With PBEsol, we obtain for TiTaSiGe (space group Pmm2) (-0.8% (010) biaxial strain) an a-axis length of 3.486 angstrom, a unit-cell parameter b of 7.676 angstrom, a c of 4.597 angstrom, a ρ of 8.898 g/cc, an average nearest-neighbor distance ⟨d_NN⟩ of 2.584 angstrom and a shortest center-to-vertex distance in the Ta coordination polyhedron of 2.566 angstrom. Calculations on a sheet of CuTe2Cl (+3.6% biaxial strain in its plane) with PBE yield an E_vac − E_VBM of 5.35 eV. With PBEsol, we obtain for LuYAl₂O₆ (space group P4/mmm) a CBM effective mass of 0.44 m_0. Calculations on zinc-blende GaAs (space group F-43m) (+1% uniaxial strain along [111]) with vdW-DF-cx yield a ΔE vs. the undeformed cell of 0.913 meV/atom and a tension-positive uniaxial stress of 1.260 GPa. Calculations on SD-Li₂PNO₂ with PBEsol (remark: without LO-TO splitting) yield a highest optical phonon frequency at Γ of 1088 1/cm. With HSE06@PBE, we obtain for an atomically thin sheet of Sb₂SeTe₂ (isotropic in-plane strain of +3.6%) a calculated band-gap energy of 0.93 eV. Calculations on MgCdSnGeO₆ (space group R3) (+3% (0001) biaxial strain) with PBEsol yield an atomic volume of 11.3 Å^3/atom. With LAK, we obtain for SnGeSi₆O₁₆ (space group C2) (-2% (010) biaxial strain) a calculated band-gap energy of 4.68 eV. With PBEsol, we obtain for ZrSiO₄ (space group Cmmm) a lowest Γ-point phonon frequency excluding acoustic modes (imaginary reported as negative) of 133.7 1/cm and a mean electronic dielectric constant ε_∞ of 4.588. Experimentally, ZrSiO4 (phase not stated) has an electronic permittivity of 3.8 (from refractive index squared). With PBEsol, we obtain for HfTiO₄ (space group I4₁md) (+1.5% (001) biaxial strain) an atomic volume of 11.7 Å^3/atom. With PBE, we obtain for TiO₂ (anatase) (-2.25% [001] uniaxial strain, lateral dimensions fixed) (remark: without LO-TO splitting) a highest optical phonon frequency at Γ of 610 1/cm. Measurements on unstrained TiO2 (anatase, I41/amd) find a highest zone-centre phonon of 639 cm⁻¹ (powder, Raman). Calculations on Rb₄FeSbCl₁₂ (space group P4/mmm) (-3% (001) biaxial strain) with LDA yield a density of states within about 0.4 eV of the Fermi energy of 0.276 states/eV per atom, a spin polarisation near the Fermi level of 9.44 % and a largest single-site spin moment (m_max) of 3.820 μ_B. With PBEsol, we obtain for GaWN₂ (space group P6₃/mmc) an atomic volume of 10.6 Å^3/atom. With PBEsol, we obtain for Au3Cu3Sn5Bi (space group P3m1) (+2.4% biaxial strain in the (0001) plane, other dimensions held) a density of states within about 0.4 eV of the Fermi energy of 0.379 states/eV per atom, a ΔE vs. the undeformed cell of 13.55 meV/atom and an avg. in-plane stress (+ = tension) of 4.256 GPa. Calculations on In₂GaAl₂P₅ (space group R3m) (ε_[11̄00] = +2.4%, uniaxial) with PBEsol (remark: doubtful) yield a total (electronic + ionic) dielectric constant of 12.5. Calculations on RuNi3Ge2Si2 (space group Pm) with PET-OMat-S (machine-learned potential) yield a lowest Γ-point phonon frequency excluding acoustic modes (imaginary reported as negative) of 115.7 1/cm. With PBE, we obtain for Cr3Si-type V₃As a ρ of 7.136 g/cc, an average nearest-neighbor distance ⟨d_NN⟩ of 2.436 angstrom, an a-axis length of 4.733 angstrom and a ⟨d_NN⟩ (As site, 12-fold coordination) of 2.646 angstrom. Experiment gives V3As (Pm-3n) a = 4.75 Å (A15). With PBE, we obtain for NaY₂ScS₄ (space group C2/m) (ε_[010] = +3%, uniaxial) (remark: doubtful: the average over energy may be far from the value at the Fermi level itself, and can even change the other way) a density of states within about 0.2 eV of the Fermi energy of 0.361 states/eV per atom. Calculations on Ge2SbGaTe5 (space group P3m1) (+1.5% biaxial strain in the (0001) plane) with LDA yield an atomic volume of 27.5 Å^3/atom. With rev-vdW-DF2, we obtain for PbSn₅O₆ (space group P4mm) an a-axis length of 3.871 angstrom, a c of 14.71 angstrom, a ρ of 6.755 g/cc, an average nearest-neighbor distance ⟨d_NN⟩ of 2.249 angstrom, a shortest center-to-vertex distance in the Sn coordination polyhedron of 2.234 angstrom and a distance from Sn to its farthest first-shell neighbor of 2.268 angstrom. Calculations on Li₂PbWO₆ (space group P4/m) with GW (G0W0@PBE) yield a calculated band-gap energy of 0.58 eV. Calculations on Cs₂SnPbCl₃Br₃ (space group Pm) (P = 1.5 GPa) with LAK yield a CBM effective mass of 0.23 m_0. With LDA, we obtain for MgCdZn₈Se₁₀ (space group P3m1) (+3% (101̄0) biaxial strain) a calculated band-gap energy of 0.41 eV. Calculations on Mo₃WSe₈ (space group Imm2) with LDA (remark: doubtful: it includes the strain energy of another functional's geometry) yield a formation energy of -0.68 eV/atom.